Simulation summary

compound, symmetry, functional, volume per atom [Å³ per atom], measured
NaCu3Hf2O6, C2/m, DFT-HSE06, 13.7, -
In5N4, R3m, r²SCAN+rVV10, 16.8, -
Pd5Tl3, P-3m1, DFT-r2SCAN, 17.8, -
CuAlO(OH)2, P21, r²SCAN+D4, 8.1, -
mercury(II) metavanadate, C2/m, r²SCAN+rVV10, 12.0, HgV2O6 (Pbca): volume = 11.81 Å³/atom (diffraction)
BiMg2SbAs2Br4, R3m, HSE06+D3, 27.4, -
1T'-tantalum ditelluride, C2/m, r²SCAN+D4, 27.1, volume = 26.32 Å³/atom (diffraction)
MnSbO4, Cmmm, r²SCAN+U, 11.4, -
Ag18AuHg3In6, C2/m, DFT-r2SCAN, 18.8, -
Na2Zn5S6, P-4m2, r²SCAN+rVV10, 19.2, -
TaRu4Al3, P4/mmm, DFT-r2SCAN, 13.9, -
SrTa19Ru10, P4/mmm, DFT-r2SCAN, 16.9, -